Simulation summary

Li$_{2}$AmF$_{6}$ in P$\bar{3}$1m, trigonal | DFT (r2SCAN) | E$_{form}$: -3.39 eV per atom
CaNi$_{2}$Ga$_{3}$ in P6/mmm, hexagonal | DFT (r2SCAN) | E$_{form}$: -0.45 eV per atom
Ti$_{5}$WC$_{6}$ in C2/m, monoclinic | DFT (r2SCAN) | E$_{form}$: -0.87 eV per atom
RbCu$_{4}$F$_{8}$ in C2/m, monoclinic | DFT (r2SCAN) | E$_{form}$: -1.89 eV per atom
RhSbSe$_{3}$ in Pnma, orthorhombic | DFT (r2SCAN) | E$_{form}$: -0.43 eV per atom
C14H26NiO6 in P-1 | r²SCAN+rVV10 | E$_{form}$: -0.39 eV per atom
Rb$_{2}$ReBr$_{5}$F in I4mm, tetragonal | r²SCAN+rVV10 | E$_{form}$: -1.45 eV per atom
CaLa$_{2}$CoO$_{6}$ in P2$_{1}$/c, monoclinic | r²SCAN+U | E$_{form}$: -2.87 eV per atom
Ba3YbRuIrO9 in P63mc | DFT (r2SCAN) | E$_{form}$: -2.38 eV per atom
ErFe6Sn6 in Cmcm, No. 63 | DFT (r2SCAN) | E$_{form}$: -0.08 eV per atom
2H-TaS$_{2}$ | r²SCAN+rVV10 | E$_{form}$: -1.21 eV per atom [experimental value: formation enthalpy = -354 kJ/mol (powder, Kubaschewski's thermochemical tables)]
Tl3CeSb2S6 in C2/m | r²SCAN+rVV10 | E$_{form}$: -0.81 eV per atom
Ti$_{6}$CuAl in P$\bar{6}$m2, hexagonal | DFT (r2SCAN) | E$_{form}$: -0.12 eV per atom
C7H7CoNO6 in C2/c | r²SCAN+rVV10 | E$_{form}$: -0.66 eV per atom
CuZnAuF6 in C2/c | DFT (r2SCAN) | E$_{form}$: -1.75 eV per atom
Rb$_{4}$PaU$_{3}$Te$_{8}$ in R$\bar{3}$m, rhombohedral | r²SCAN+rVV10 | E$_{form}$: -1.21 eV per atom
Fr3NpF7 in Cm | DFT (r2SCAN) | E$_{form}$: -3.45 eV per atom
Mg$_{14}$MnBi in Amm2, orthorhombic | DFT (r2SCAN) | E$_{form}$: 0.01 eV per atom
TiMnPd6 in P4/mmm | DFT (r2SCAN) | E$_{form}$: -0.53 eV per atom
C$_{3}$H$_{5}$N$_{3}$O$_{5}$Sr in Ima2, orthorhombic | r²SCAN+rVV10 | E$_{form}$: -1.15 eV per atom
NbVCP in P-6m2 | DFT (r2SCAN) | E$_{form}$: -0.81 eV per atom
Tl2AuAsS4 in P21/m | r²SCAN+rVV10 | E$_{form}$: -0.29 eV per atom
Ce$_{3}$AmV$_{4}$O$_{16}$ in P$\bar{4}$m2, tetragonal | r²SCAN+U | E$_{form}$: -3.14 eV per atom
C6H8Cl2O4Pb2 in P21/c | r²SCAN+rVV10 | E$_{form}$: -0.72 eV per atom
Cs$_{2}$TiO$_{3}$ in Cmcm, orthorhombic | DFT (r2SCAN) | E$_{form}$: -2.60 eV per atom
C$_{12}$H$_{10}$Br$_{2}$CdN$_{4}$S$_{4}$ in P2$_{1}$2$_{1}$2, orthorhombic | r²SCAN+rVV10 | E$_{form}$: -0.06 eV per atom
Ca$_{11}$Pd$_{4}$In$_{9}$ in Cmmm, orthorhombic | DFT (r2SCAN) | E$_{form}$: -0.64 eV per atom
Ca$_{2}$RhPt$_{3}$Si$_{4}$ in P$\bar{4}$m2, tetragonal | DFT (r2SCAN) | E$_{form}$: -1.04 eV per atom
BaPdSn$_{6}$ in P4/mmm, tetragonal | DFT (r2SCAN) | E$_{form}$: -0.29 eV per atom
Sc2NiRu in P4/mmm | DFT (r2SCAN) | E$_{form}$: -0.57 eV per atom
SrMgPt4 in F-43m | DFT (r2SCAN) | E$_{form}$: -0.75 eV per atom
SrLaReN$_{4}$ in P2$_{1}$/m, monoclinic | DFT (r2SCAN) | E$_{form}$: -1.08 eV per atom